ordered AlP$_{0.5}$As$_{0.5}$ [#160] was studied in PBE+D3(BJ), where its volume equals 22 Å³/atom.
Within DFT (PBEsol), ordered W$_{0.6}$Mo$_{0.4}$ [#69] is found to have a volume of 16 Å³/atom.
Within DFT (PBEsol), Ge4 Si4 Ti3 Zr1 [#21] is found to have a volume of 15 Å³/atom.
Within AM05, InGa2As3 [I-4m2] is found to have a volume of 25 Å³/atom.
KEuAu2Al2 [Cm] was studied in DFT (PBE), where its volume equals 24 Å³/atom.
Hg3SSeTe [P3m1] was studied in DFT (PBE), where its volume equals 31 Å³/atom.
ordered Al$_{0.75}$Ga$_{0.25}$N [#215] was studied in PBEsol+D3(BJ)-ATM, where its volume equals 11 Å³/atom.
Bi1 Sb1 Te3 [#11] was studied in PET-MAD-S 1.6+D3(BJ) (machine-learned potential), where its volume equals 34 Å³/atom.
monoclinic lithium zirconate [#15] was studied in MACE-MPA-0 (machine-learned potential), where its volume equals 10 Å³/atom.
Al2 Ga3 In1 Sb6 [#157] was studied in DFT (PBEsol), where its volume equals 30 Å³/atom.
Within PBE+D3(BJ), C5 Ge5 Sn2 [#6] is found to have a volume of 16 Å³/atom.
laurionite-type HPbOBr was studied in DFT (PBEsol), where its volume equals 18 Å³/atom.
CdHgTe2 [Pmn21] was studied in DFT (PBEsol), where its volume equals 35 Å³/atom.
Within MACE-MPA-0 (machine-learned potential), Hf2 O8 Ti1 Zr1 [#6] is found to have a volume of 12 Å³/atom.
Within MACE-MPA-0 (machine-learned potential), Co2 Si2 V1 Zr1 [#31] is found to have a volume of 14 Å³/atom.
SiGeO4 [I41md] was studied in rigid-ion Morse (force field), where its volume equals 9 Å³/atom.
Within r2SCAN meta-GGA, Ba1 P2 Zn2 [#139] is found to have a volume of 21 Å³/atom. When it is measured, the volume is 21.37 Å³/atom (diffraction).
Within PBE+D3(BJ), ordered InSe$_{0.5}$S$_{0.5}$ [#160] is found to have a volume of 27 Å³/atom.
ordered MoTe$_{1.5}$S$_{0.5}$ [#8] was studied in r²SCAN+rVV10, where its volume equals 24 Å³/atom.
Within PET-OMat-S (machine-learned potential), Ga1 Ni6 Si1 [#123] is found to have a volume of 11 Å³/atom.
Within MACE-MPA-0 (machine-learned potential), Al1 Ga1 O3 [#155] is found to have a volume of 9 Å³/atom.
Ge4 Pd3 Pt1 [#6] was studied in DFT (PBEsol), where its volume equals 16 Å³/atom.
C2 Ta1 Zr1 [#123] was studied in DFT (PBEsol), where its volume equals 12 Å³/atom.
Within PET-OMAD-S (machine-learned potential), As1 B4 Bi1 P2 [#25] is found to have a volume of 14 Å³/atom.